Calculated properties

hybrid DFT (HSE06) run on GeSi3O8 in Cmmm, neutral O vacancy (VO) (site 3 of 3), calculated in a cell of 24 atoms finished: computed widest gap in the density of states around EF = 4.888 eV, computed energy of the lowest unoccupied state relative to the highest occupied state = 4.888 eV
DFT (LDA) run on Al2InAs2P in P3m1, neutral P-on-As antisite defect (PAs) (next to 3 Al and 1 In), calculated in a cell of 54 atoms finished: computed widest gap in the density of states around EF = 1.243 eV, computed energy of the lowest unoccupied state relative to the highest occupied state = 1.243 eV
DFT (PBEsol) run on C54 Al2Ru, Si substitutional on Al (SiAl), x_Si = 6.25% finished: computed widest gap in the density of states around EF = 0.283 eV, computed energy of the lowest unoccupied state relative to the highest occupied state = 0.000 eV; vs expt.: undoped Al2Ru (Fddd): band gap 0.3 eV (polycrystal, 95% dense, Arrhenius fit of resistivity above 500 K)
optB88-vdW run on CoCO3 in R-3c (remark: not the ground state; doubtful) finished: computed widest gap in the density of states around EF = 0.842 eV
hybrid DFT (HSE06) run on Ga2SeS, neutral S-on-Se antisite defect (SSe) in a sheet, calculated in a cell of 48 atoms finished: computed widest gap in the density of states around EF = 2.571 eV, computed energy of the lowest unoccupied state relative to the highest occupied state = 2.571 eV
HSE06@PBE run on W4S7Se in P3m1 finished: computed widest gap in the density of states around EF = 1.248 eV, computed energy of the lowest unoccupied state relative to the highest occupied state = 1.248 eV
DFT (PBE) run on Cs2ZnBr4 (cesium tetrabromozincate) in Pnma finished: computed widest gap in the density of states around EF = 3.788 eV, computed energy of the lowest unoccupied state relative to the highest occupied state = 3.788 eV
rev-vdW-DF2 run on MoWS4 in P-6m2, neutral native S interstitial (S(i)), calculated in a cell of 24 atoms finished: computed widest gap in the density of states around EF = 0.492 eV, computed energy of the lowest unoccupied state relative to the highest occupied state = 0.492 eV; vs expt.: undoped MoWS4 (alloy, P63/mmc): band gap 1.4 eV (photoluminescence at ambient conditions)
PBE0@PBE run on alpha-silicon nitride, Ge substitutional on Si (GeSi) (site 2 of 2), site fraction 1/12 finished: computed widest gap in the density of states around EF = 6.551 eV, computed energy of the lowest unoccupied state relative to the highest occupied state = 6.551 eV; vs expt.: undoped Si3N4 (P31c): optical gap 5.6 eV (powder, diffuse reflectance edge)
DFT (PBE) run on Al2CS in R3m, neutral Al vacancy (VAl) (3-fold site), 28-atom supercell, -2% in-plane biaxial strain, (0001)-oriented in the ordered crystal's frame (remark: doubtful) finished: computed widest gap in the density of states around EF = 0.330 eV
hybrid DFT (HSE06) run on LaCl3 in P-3 finished: computed widest gap in the density of states around EF = 5.746 eV, computed energy of the lowest unoccupied state relative to the highest occupied state = 5.746 eV; vs expt.: LaCl3 (P63/m): band gap 7.0 eV
B3LYP run on Ti3SrBa2O9 in P3m1 finished: computed widest gap in the density of states around EF = 4.228 eV, computed energy of the lowest unoccupied state relative to the highest occupied state = 4.228 eV
hybrid DFT (HSE06) run on ScCdRbN2 in Pmm2 finished: computed widest gap in the density of states around EF = 1.172 eV, computed energy of the lowest unoccupied state relative to the highest occupied state = 1.172 eV
DFT (PBE) run on Mg3Zn5O8 in Amm2, neutral Zn vacancy (site 1 of 3), 32-atom cell finished: computed widest gap in the density of states around EF = 1.773 eV, computed energy of the lowest unoccupied state relative to the highest occupied state = 0.000 eV
DFT (PBE) run on AlScN2 in P3m1, neutral O interstitial (O(i)), calculated in a cell of 36 atoms finished: computed widest gap in the density of states around EF = 3.005 eV, computed energy of the lowest unoccupied state relative to the highest occupied state = 3.005 eV
hybrid DFT (HSE06) run on AlGa3N4 in Amm2, neutral Al vacancy (VAl), calculated in a cell of 32 atoms (remark: doubtful: the moment doesn't fit the electron count, so bands are partly filled on this k-mesh) finished: computed widest gap in the density of states around EF = 1.589 eV, computed energy of the lowest unoccupied state relative to the highest occupied state = 0.000 eV, net spin magnetic moment per cell = 2 μB, largest atomic spin magnetic moment = 0.555 μB; vs expt.: AlGa3N4 (alloy, P63mc): band gap 3.95 eV (film, 106 nm, 300 K, spectroscopic ellipsometry)
r2SCAN+D4 run on HgCdSe2 in P1, neutral Se vacancy (VSe) (site 6 of 6), calculated in a cell of 24 atoms finished: computed widest gap in the density of states around EF = 0.740 eV, computed energy of the lowest unoccupied state relative to the highest occupied state = 0.740 eV
HSE06@PBE run on SiCO4 in C222_1, N substitutional on O (NO) (site 1 of 2), x_N = 6.25% finished: computed widest gap in the density of states around EF = 4.628 eV, computed energy of the lowest unoccupied state relative to the highest occupied state = 3.044 eV, net spin magnetic moment per cell = 1 μB, largest atomic spin magnetic moment = 0.294 μB
DFT (PBEsol) run on Ti2Si3C5 in P3m1, neutral C vacancy (VC) (site 2 of 5), calculated in a cell of 30 atoms finished: computed widest gap in the density of states around EF = 0.810 eV, computed energy of the lowest unoccupied state relative to the highest occupied state = 0.000 eV
PBE0@PBE run on AlGaIn2O6 in P-6m2, neutral O vacancy (VO) (next to 1 Al), calculated in a cell of 30 atoms finished: computed widest gap in the density of states around EF = 1.755 eV, computed energy of the lowest unoccupied state relative to the highest occupied state = 1.635 eV
hybrid DFT (HSE06) run on Ti2ZrPb3O9 in P4mm finished: computed widest gap in the density of states around EF = 2.889 eV, computed energy of the lowest unoccupied state relative to the highest occupied state = 2.889 eV
r2SCANh run on θ-Al2O3 in C2/m, Ge substituting for Al (4-fold site), 12.5% Ge finished: computed widest gap in the density of states around EF = 2.596 eV, computed energy of the lowest unoccupied state relative to the highest occupied state = 1.153 eV, net spin magnetic moment per cell = 1 μB, largest atomic spin magnetic moment = 0.175 μB; vs expt.: undoped Al2O3 (θ, C2/m): band gap 7.4 eV
HSE03 run on SnSi2O6 in C2, Al substitutional on Sn (AlSn), site fraction 1/4 finished: computed widest gap in the density of states around EF = 4.500 eV, computed energy of the lowest unoccupied state relative to the highest occupied state = 0.305 eV, net spin magnetic moment per cell = 1 μB, largest atomic spin magnetic moment = 0.224 μB
PW91 run on TiZrHf2O8 in I-4 finished: computed widest gap in the density of states around EF = 3.446 eV, computed energy of the lowest unoccupied state relative to the highest occupied state = 3.446 eV